{"compound": "CuAgO", "space_group": "F-43m", "method": "PBE", "density [g/cm³]": 7.461, "mean distance to the nearest neighbour [Å]": 2.384, "lattice constant a [Å]": 5.505, "mean distance from the Cu site to its 4 nearest neighbours [Å]": 2.384}
{"compound": "Cs2AuAsI6", "space_group": "Fm-3m", "method": "PBEsol", "density [g/cm³]": 5.641, "mean distance to the nearest neighbour [Å]": 3.110, "lattice constant a [Å]": 11.52, "mean distance from the I site to its 2 nearest neighbours [Å]": 2.881}
{"compound": "Cd2SeTe", "space_group": "R3m", "method": "r²SCAN", "density [g/cm³]": 5.601, "mean distance to the nearest neighbour [Å]": 2.703, "lattice constant a [Å]": 4.488, "lattice constant c [Å]": 21.99, "shortest distance from Cd to another atom [Å]": 2.653}
{"compound": "Br1 F5 K2 Os1", "space_group": "#107", "method": "PBE", "density [g/cm³]": 3.893, "mean distance to the nearest neighbour [Å]": 2.224, "lattice constant a [Å]": 6.476, "lattice constant c [Å]": 9.017}
{"compound": "ordered Ba0.5Sr0.5TiO3", "space_group": "#123", "method": "PBEsol", "remark": "doubtful: the cells may differ in a second way, such as a distortion that only some of them made, so their differences needn't come from the stated change", "density [g/cm³]": 5.699, "mean distance to the nearest neighbour [Å]": 2.126}
{"compound": "Co2 Fe4 Mn1 Ni3", "space_group": "#99", "method": "PBE", "density [g/cm³]": 8.542, "mean distance to the nearest neighbour [Å]": 2.482, "lattice constant a [Å]": 2.498, "lattice constant c [Å]": 17.82, "mean distance from the Co site to its 12 nearest neighbours [Å]": 2.494}
{"compound": "silica (SiO2)", "space_group": "#141", "method": "PBEsol", "density [g/cm³]": 3.799, "mean distance to the nearest neighbour [Å]": 1.771, "lattice constant a [Å]": 3.516, "lattice constant c [Å]": 8.496, "shortest distance from Si to another atom [Å]": 1.771, "expt.": "SiO2 (phase not stated): density = 2.65 g/cm³ (crystalline)"}
{"compound": "rock-salt LaP", "space_group": "Fm-3m", "system": "-1.5% biaxial strain in the (001) plane", "method": "PBEsol", "density [g/cm³]": 5.413, "mean distance to the nearest neighbour [Å]": 2.946, "shortest distance from La to its first shell of neighbours [Å]": 2.946, "longest distance from La to its first shell of neighbours [Å]": 3.004, "strain normal to the (001) plane [%]": 0.440, "expt.": "unstrained LaP (Fm-3m): density = 5.22 g/cm³"}
{"compound": "C15 ZrFe2", "space_group": "Fd-3m", "method": "PBEsol", "density [g/cm³]": 8.083, "mean distance to the nearest neighbour [Å]": 2.593, "lattice constant a [Å]": 6.935, "mean distance from the Fe site to its 6 nearest neighbours [Å]": 2.452, "expt.": "density = 7614 kg/m³ (C15 Laves, polycrystal, X-ray density), a = 7.074 Å (C15 Laves, polycrystal, X-ray diffraction)"}
{"compound": "Zn2TiMnO6", "space_group": "P4/mmm", "method": "PBE", "density [g/cm³]": 5.056, "mean distance to the nearest neighbour [Å]": 2.004, "lattice constant a [Å]": 3.785, "lattice constant c [Å]": 7.553, "mean distance from the Zn site to its 12 nearest neighbours [Å]": 2.677}
{"compound": "O6 Sb1 Sc1 Zn2", "space_group": "#225", "method": "PBE", "density [g/cm³]": 5.146, "mean distance to the nearest neighbour [Å]": 2.137, "lattice constant a [Å]": 7.979, "mean distance from the Zn site to its 12 nearest neighbours [Å]": 2.821}
{"compound": "Al1 As3 Bi1 Ga3", "space_group": "#38", "method": "r²SCAN", "density [g/cm³]": 5.580, "mean distance to the nearest neighbour [Å]": 2.491, "lattice constant a [Å]": 4.125, "lattice constant b [Å]": 8.267, "lattice constant c [Å]": 11.69, "mean distance from the Bi site to its 4 nearest neighbours [Å]": 2.643}
{"compound": "Ag5 Mg3 Y2", "space_group": "#38", "method": "r²SCAN", "density [g/cm³]": 5.940, "mean distance to the nearest neighbour [Å]": 2.750, "lattice constant a [Å]": 6.166, "lattice constant b [Å]": 6.626, "lattice constant c [Å]": 10.81, "mean distance from the Ag site to its first shell of neighbours [Å]": 2.798}
{"compound": "tungsten disulfide (WS2)", "space_group": "#31", "method": "PBE+D3(BJ)", "density [g/cm³]": 7.726, "mean distance to the nearest neighbour [Å]": 2.413, "lattice constant a [Å]": 3.197, "lattice constant b [Å]": 5.685, "lattice constant c [Å]": 11.73, "mean distance from the S site to its 3 nearest neighbours [Å]": 2.435, "expt.": "WS2 (hexagonal, P63/mmc): density = 7.55 g/cm³ (x-ray)"}
{"compound": "GaBNAs", "space_group": "P-6m2", "method": "PBE+D3(BJ)", "density [g/cm³]": 4.195, "mean distance to the nearest neighbour [Å]": 1.901, "lattice constant a [Å]": 3.292, "lattice constant c [Å]": 7.146, "mean distance from the As site to its 3 nearest neighbours [Å]": 1.901}
{"compound": "F6 K1 Rb1 Rh1", "space_group": "#216", "system": "-1.5% [001] uniaxial strain", "method": "PBEsol", "density [g/cm³]": 3.839, "mean distance to the nearest neighbour [Å]": 2.156, "shortest distance from Rb to its first shell of neighbours [Å]": 2.962, "longest distance from Rb to its first shell of neighbours [Å]": 2.991}
{"compound": "B2 AgSc", "space_group": "#221", "method": "PBEsol", "density [g/cm³]": 6.544, "mean distance to the nearest neighbour [Å]": 2.931, "lattice constant a [Å]": 3.385, "mean distance from the Sc site to its 8 nearest neighbours [Å]": 2.931, "expt.": "a = 3.412 Å (experimental lattice constant quoted from earlier work)"}
{"compound": "HfPtSe4", "space_group": "P2/m", "method": "PBE+D3(BJ)", "density [g/cm³]": 8.522, "mean distance to the nearest neighbour [Å]": 2.575, "lattice constant a [Å]": 5.881, "lattice constant b [Å]": 3.740, "lattice constant c [Å]": 6.112, "β of the conventional cell [°]": 92.17}
{"compound": "α-Mg3Bi2", "space_group": "P-3m1", "method": "PBEsol", "density [g/cm³]": 5.924, "mean distance to the nearest neighbour [Å]": 2.955, "lattice constant a [Å]": 4.656, "lattice constant c [Å]": 7.328, "mean distance from the Bi site to its 7 nearest neighbours [Å]": 3.018, "expt.": "density = 5.95 g/cm³, a = 4.675, c = 7.39 Å (hexagonal)"}
{"compound": "ordered Zr0.25Ti0.75NCl", "space_group": "#35", "method": "PBE+D3(BJ)", "density [g/cm³]": 3.466, "mean distance to the nearest neighbour [Å]": 2.163, "lattice constant a [Å]": 6.647, "lattice constant b [Å]": 7.953, "lattice constant c [Å]": 7.843}
{"compound": "WSSe", "space_group": "P3m1", "method": "PBE+D3(BJ)", "density [g/cm³]": 8.777, "mean distance to the nearest neighbour [Å]": 2.452, "lattice constant a [Å]": 3.216, "lattice constant c [Å]": 24.92}
{"compound": "NdAuPb", "space_group": "P-3m1", "method": "PBEsol", "density [g/cm³]": 11.34, "mean distance to the nearest neighbour [Å]": 2.997, "lattice constant a [Å]": 4.781, "lattice constant c [Å]": 8.115, "shortest distance from Au to another atom [Å]": 2.764}
{"compound": "HgGaSe2Br", "space_group": "P2/m", "method": "PBEsol", "density [g/cm³]": 6.225, "mean distance to the nearest neighbour [Å]": 2.620, "lattice constant a [Å]": 4.790, "lattice constant b [Å]": 3.699, "lattice constant c [Å]": 7.802, "β of the conventional cell [°]": 101.3}
{"compound": "ordered Pb2Mo0.5W0.5CrO6", "space_group": "#139", "method": "LDA", "remark": "not the ground state", "density [g/cm³]": 9.894, "mean distance to the nearest neighbour [Å]": 2.064, "lattice constant a [Å]": 5.526, "lattice constant c [Å]": 15.44, "mean distance from the Pb site to its 12 nearest neighbours [Å]": 2.758}